Computed values

ZnSiP2 (space group Pna2_1), uniaxial [100] strain of +1.5% by r²SCAN => calculated direct band gap 1.931 eV; vs observed: unstrained ZnSiP2 (I-42d): smallest direct gap = 2.96 eV (298 K)
MgPbZn4Te6 (space group P3m1), on the lattice of MgHgZn4Te6 by GW (G₀W₀@r2SCAN) => calculated direct band gap 1.827 eV
Lu2ScAlO6 (space group C2/m), +3% uniaxial strain along [010] by DD-r2SCANH => calculated direct band gap 6.565 eV
C3S2 (space group Cmce) by LDA => calculated direct band gap 2.182 eV
C7H5NO5 (space group P-1), under biaxial strain of -0.75% in the (001) plane by LDA => calculated direct band gap 2.526 eV
Sr4Sb2S (space group I4/mmm) by HSEsol => calculated direct band gap 1.484 eV
CaTiP2O8 (space group C2/m), under biaxial strain of +3.6% in the (100) plane by GGA-PBEsol => calculated direct band gap 2.352 eV
TiSn2S4Se2 (space group Cm) by CAM-B3LYP => calculated direct band gap 4.282 eV
orthorhombic tridymite (SiO2) (space group C222_1), ε_biax = +2.4% in the (010) plane, all other strains zero by TM => calculated direct band gap 5.546 eV; vs observed: unstrained SiO2 (P42/mnm): optical gap = 8.75 eV (single crystal, 290 K, optical absorption threshold)
Ga4Al2AsSb5 (space group C2), -0.5% biaxial strain in the (001) plane by M06-2X => calculated direct band gap 3.386 eV
PbS2 (space group P6_3mc), with the lattice vectors of SnS2 by HSE => calculated direct band gap 1.002 eV
GaAl3P4 (space group Pmm2) by QSGW => calculated direct band gap 2.429 eV
Li4In2Al2Se3S5 (space group P1) by ωB97X => calculated direct band gap 8.132 eV
LaF3 (space group P6_3/m) by r²SCAN => calculated direct band gap 7.424 eV; vs observed: LaF3 (P-3c1): optical gap = 10.1 eV (295 K, synchrotron VUV absorption edge)
Sn3Pb3Se5Te (space group P4mm) by MS-PBEl (remark: doubtful: the cells may differ in a second way, such as a distortion that only some of them made, so their differences needn't come from the stated change) => calculated direct band gap 0.459 eV
Sn3Pb3S2Te4 (space group Pm) by LAK => calculated direct band gap 0.396 eV